DFT results

compound; symmetry; case; method; remark; result; observed
moganite (SiO2); C2/c; (001) surface, 13.7 Å film; rigid-ion Morse (force field); doubtful; surface energy 2.38 J/m²; SiO2 (phase not stated): mean surface energy = 0.307 J/m² (silica)
InGa₄As₄Sb (112̄0) surface; R3m; 8.3 Å thick film; DFT (PBEsol); -; "mean distance to the nearest neighbour 2.478 Å; distance between the film's outermost nuclei 7.234 Å; shortest distance between two atoms 2.425 Å"; -
Ta2NbC3; Immm; (001) surface, 4.8 Å film; DFT (PBE); -; surface energy 3.45 J/m²; -
Rh (111) surface; -; 11.1 Å thick film; SevenNet-l3i5 (machine-learned potential); -; surface energy 1.58 J/m²; -
GaBAs₂; R3m; neutral arsenic antisite on the gallium site (As_Ga), supercell of 28 atoms; DFT (PBEsol); -; "calculated widest gap near the Fermi level 0.260 eV; calculated gap between filled and empty levels 0.260 eV"; -
Fe2Ni3; C2/m; (100) surface, 7.2 Å film; PET-OMat-S (machine-learned potential); -; surface energy 2.32 J/m²; -
In₄Al₂B₂Sb₃As₅; Amm2; -; DFT (r2SCAN); -; energy of formation -0.10 eV per atom; -
NaCl-type YBi; -; -; DFT (PBE); -; lattice constant a 6.334 Å; a = 6.256 Å (NaCl type)
AlSb; R3̄m; free-standing 2D crystal, 2L; PBE+D3(BJ); -; "mean distance to the nearest neighbour 2.795 Å; height between the outermost atoms 15.40 Å; mean spacing of the layers 9.238 Å"; -
CeFeSi (100) surface; P4/nmm; 4.0 Å thick film; DFT (PBEsol); -; ionization potential 3.28 eV; -
Pd₄Se₇S; R3; -; DFT (r2SCAN); -; density of states within about 0.4 eV of the Fermi level 0.549 states/eV per atom; -
SiC (101̄0) surface; P6₃/mmc; 12.4 Å thick film; r2SCAN+D3(BJ); doubtful: it includes the strain energy of another functional's geometry; surface energy 3.74 J/m²; SiC (hexagonal, P63mc): mean surface energy = 3 J/m²
GaAl₂N₃; Cmc2₁; magnesium on the gallium site (Mg_Ga), on 1 of 4 sublattice sites; hybrid DFT (HSE06); doubtful: the run may have ended in a false, metastable or unconverged electronic or spin state; "calculated widest gap near the Fermi level 4.265 eV; net spin moment of the cell 0.000 μB; largest spin moment on one atom 0.000 μB"; GaAl2N3 (alloy, P63mc): band gap = 4.87 eV (film, optical transmittance and reflectance)
GaBNSb; R3m; neutral B vacancy, 28-atom cell; rev-vdW-DF2; -; density of states within about 0.4 eV of the Fermi level 0.121 states/eV per atom; -
TiH2; -; (111) film, about 10 Å thick; DFT-LDA; -; density of states within about 0.2 eV of the Fermi level 0.769 states/eV per atom; -
Ti₂OS₂ (112̄0) surface; P6̄m2; 10.0 Å thick film; DFT (PBEsol); -; surface energy 0.91 J/m²; -
Li₂Fe₂CS; P4mm; nitrogen on the carbon site (N_C), on 1 of 4 sublattice sites; DFT (PBE); doubtful; density of states within about 0.4 eV of the Fermi level 0.421 states/eV per atom; -
B1 AlN; -; silicon on the aluminum site (Si_Al), on 1 of 27 sublattice sites; DFT (r2SCAN); -; substitution energy 5.12 eV; -
ZnCd2S3; Cmc21; -; PBE0; -; calculated band gap 3.15 eV; -
GeSn4SiN8; Pm; -; DFT (PBEsol); -; "density 5.533 g/cm³; mean distance to the nearest neighbour 1.892 Å; lattice constant a 8.483 Å; lattice constant b 3.269 Å; lattice constant c 8.525 Å; β of the conventional cell 119.2 °"; -
InAlP₂; P4̄m2; neutral indium antisite on the phosphorus site (In_P), supercell of 32 atoms; DFT (PBEsol); -; "mean outward shift of the defect site's first shell of neighbours 0.163 Å; largest shift of a host atom 0.314 Å"; -
ZrTi₃Si₄; Cmc2₁; -; r2SCAN+D3(BJ); -; density of states within about 0.4 eV of the Fermi level 0.362 states/eV per atom; -
PbCdTe₂ (112̄0) surface; R3̄m; 4.4 Å thick film; DFT (PBEsol); -; calculated band gap 0.98 eV; -
In₂NP (112̄0) surface; P3m1; 3.8 Å thick film; DFT (PBEsol); -; electron affinity 3.80 eV; -